compound, space group, system, functional, V/N [Å^3/atom], experimental value
monoclinic Sn₂GeSi₅, Pm, -, DFT (PBE), 24.3, -
hexagonal MoN, P6₃/mmc, "ε_[0001] = -1.5%, uniaxial", PET-OMAD-S (machine-learned potential), 9.8, unstrained MoN (P63mc): volume = 10.01 Å³/atom (diffraction)
monoclinic Nb₂W₂Mo, Cm, under biaxial strain of -3% in the (001) plane, PET-OMat-S (machine-learned potential), 16.5, -
rhombohedral PdPtTe₂, R3m, -, r²SCAN+rVV10, 22.9, -